First-principles data

WMoO₆ (P2₁, #4), +1.12% shear strain between [100] and [010] | WC | strain energy per atom: 0.277 meV/atom | shear stress component: 0.625 GPa
Pb₂AlNbO₆ (P4/mmm, #123) | MACE-MPA-0 (machine-learned potential) | bulk modulus B: 166 GPa
HfZrSiGe (Pmma) | GGA-PBE | density of states within about 0.4 eV of the Fermi energy: 0.449 states/eV per atom | arithmetic mean of the Voigt and Reuss shear moduli: 37.63 GPa | Young's modulus (Voigt–Reuss–Hill average): 101.6 GPa | ω_max(Γ) of the simulation cell: 323.9 cm⁻¹ | VRH Poisson's ratio: 0.350 | polycrystalline P-wave velocity: 4.449 km/s
Mg₃PCl₃ (Pm3̄m, #221) | GGA-PBEsol | effective mass of electrons: 0.35 m_e
Ge3N4 (I-43d) | GGA-PBEsol | arithmetic mean of the Voigt and Reuss shear moduli: 100.7 GPa | Young's modulus (Voigt–Reuss–Hill average): 256.5 GPa | relative energy E_rel (reference: P63/m structure): 48.93 meV/atom; vs experiment: Ge3N4 (Fd-3m): shear modulus 188 GPa (laser ultrasonics)
cubic perovskite CaMoO3 (Pm-3m), at 2 GPa | GGA-PBEsol | mean atomic volume: 12 Å³/atom; vs experiment: CaMoO3 (Pnma) at ambient pressure: volume 11.84 Å³/atom (diffraction)
LiRhAl₂ (Fm3̄m, #225) | GGA-PBEsol (remark: without LO-TO splitting) | highest Γ-point phonon frequency: 455 cm⁻¹
Ca₂ZrTiO₆ (P4mm, #99) | rigid-ion Morse (force field) | min. optical phonon freq. at Γ (imag. as negative): -187.4 cm⁻¹
Ti₂MoRu₃Si₃ (Amm2, #38) | r²SCAN | density: 7.554 g/cc | ⟨dNN⟩: 2.476 Å | length of lattice vector a: 3.591 Å | cell length b: 10.86 Å | unit cell dimension c: 6.531 Å | average distance from the Ti site to its 11 nearest neighbors: 2.774 Å
TiNi (R3̄m, #166), at 9 GPa | GGA-PBE | density of states within about 0.2 eV of the Fermi energy: 1.157 states/eV per atom | average electron speed at the Fermi level: 3.124 10⁵ m/s
GaAl4As5 (Imm2), +1% uniaxial strain along [001], other dimensions held | PET-MAD-S 1.6+D3(BJ) (machine-learned potential) | strain energy per atom: 0.755 meV/atom | uniaxial normal stress (compression negative): 1.048 GPa
TlBr (F4̄3m, #216), on the lattice of TlCl | revPBE | hole effective mass (harmonic mean over directions): 1.267 m_e; vs experiment: unstrained TlBr (cubic, Pm-3m): hole mass 0.7 m_e (polaron)